First-principles data

- Pt2Pd8MgInGe2 (I4/mmm): r²SCAN mean atomic volume 16.0 Å^3/atom
- Ru₃Nb₂Ca (P4/mmm, #123): SevenNet-l3i5 (machine-learned potential) mean atomic volume 17.3 Å^3/atom
- ZnCuY (P-62m, #189): PET-MAD-S 1.6 (machine-learned potential) mean atomic volume 18.6 Å^3/atom
- CuRb₂Cl₂Br₂ (Cmce, #64): PBEsol mean atomic volume 29.4 Å^3/atom; vs experimental value: volume = 30.52 Å³/atom (diffraction)
- TaHfMo₂C₂N₂ (C2/m, #12): PBEsol mean atomic volume 10.6 Å^3/atom
- HfPd₆Ge₄ (P-6m2, #187): r²SCAN mean atomic volume 15.9 Å^3/atom
- Sn₄AuAg₃ (Cmce, #64): r²SCAN mean atomic volume 23.1 Å^3/atom
- Zr₄As₃N (Pm-3m, #221): PET-OMAD-S (machine-learned potential) mean atomic volume 18.0 Å^3/atom
- ZnCd₂Te₃ (Cc, #9): r²SCAN mean atomic volume 32.8 Å^3/atom
- BiSbSeTe2 (Cm): rVV10 mean atomic volume 33.1 Å^3/atom
- Zr₇HfN₄ (P3m1, #156): r²SCAN mean atomic volume 16.3 Å^3/atom
- Al₂Ga₇InAs₂Sb₈ (Pm, #6): N12 mean atomic volume 28.0 Å^3/atom
- NiRhMg₂Sb₂ (Ibam, #72): MACE-MPA-0 (machine-learned potential) mean atomic volume 19.4 Å^3/atom
- YLa₂P₂ (P4/mbm, #127): r²SCAN mean atomic volume 25.7 Å^3/atom
- GaAl₃Mg₂Te₈ (C2, #5): PBEsol mean atomic volume 31.8 Å^3/atom
- Bi₅PbSnBa₄ (Pm, #6): HSE06 mean atomic volume 38.4 Å^3/atom